formula	symmetry	system	theory	E_f [eV per atom]	measured
Heusler TmNi2Sn	-	-	DFT-r2SCAN	-0.5	-
Cs2HgGeO4	C2	-	r2SCANh	-1.5	-
TaMnGe	Pnma, #62	-	DFT-r2SCAN	-0.3	-
Ti2TaTe2	I4/mmm, #139	-	DFT-PBE	-0.5	-
Cs3Si5H	P6_3/mmc, #194	-	r2SCAN+rVV10	0.0	-
Pa2RuSi3	P6/mmm, #191	-	DFT-r2SCAN	-0.7	-
GdCrReB6	Imm2	-	DFT-r2SCAN	-0.5	-
lithium oxalate	P2_1/c, #14	-	r2SCAN+rVV10	-1.7	formation enthalpy = -1375 kJ/mol (powder, 298.15 K, solution calorimetry)
Cs2PbPdCl6	I4/mmm, #139	without spin polarization	r2SCAN+rVV10	-1.6	-
Rb2La4O7	R3m, #160	-	DFT-r2SCAN	-3.1	-
ScTiTa2CN3	P3m1, #156	-	DFT-r2SCAN	-1.6	-
CuNi2Sb2O6(OH)4	P2_1/c, #14	-	DFT-r2SCAN	-1.2	-
Ag2MnCl4	P-42m, #111	-	r2SCAN+U+rVV10	-1.0	-
La4OsI5	C2/m, #12	-	r2SCAN+rVV10	-1.4	-
L12 ThIn3	-	-	DFT-r2SCAN	-0.5	-
Li5TlO4	Pmmn, #59	-	DFT-r2SCAN	-1.6	-
IrAl2	I4/mmm, #139	-	DFT-r2SCAN	-0.8	-
UCuPO	P4/nmm	-	DFT-r2SCAN	-1.9	-
NaBe2NF2	P-3m1, #164	-	r2SCAN+rVV10	-2.3	-
CsNaRe2O8	P-3m1, #164	-	DFT-r2SCAN	-2.0	-
SrPuF6	Fm-3m, #225	-	DFT-r2SCAN	-3.9	-
spinel zinc manganite	-	-	DFT-HSE06	-1.9	formation enthalpy = -1337 kJ/mol (hetaerolite, 298.15 K)
Tl2MnO3	P2_1/m, #11	-	r2SCAN+U	-1.3	-
Li2SiF6	P312	-	DFT-PBE	-3.1	Li2SiF6 (P321): formation enthalpy = -2880 kJ/mol, or -3.317 eV/atom (298.15 K)
K2CoMo3O11	C2/c	-	r2SCAN+U	-1.9	-
trifluoroborane	Cmcm, #63	-	optB86b-vdW	-2.9	-
La2LuAlO6	R-3, #148	-	DFT-HSE06	-3.5	-
Sc2Mg5TiNi2	P4/mmm, #123	-	DFT-PBE	-0.2	-
LuAgSe2	R3m, #160	-	DFT-r2SCAN	-1.3	-
zircon-type yttrium arsenate	I4_1/amd, #141	-	r2SCAN+rVV10	-2.7	-
CrFeCoGe	I-4m2, #119	-	DFT-r2SCAN	0.1	-
KY2BiS6	Cm, #8	-	HSE06+D3	-1.5	-